First-principles data

NiMoH6 (R-3m) by PBEsol+DMFT → theoretical energy band gap 0.0 eV
As$_4$In$_7$N$_2$P (#44) by HSE06 → theoretical energy band gap 0.0 eV
BrClGe (#12) by DD-PBE0 → theoretical energy band gap 3.8 eV
BaMoO$_4$ (#141) by r²SCAN → theoretical energy band gap 4.3 eV [experiment: BaMoO4 (I41/a): band gap = 4.43 eV (Urbach fit of absorption edge)]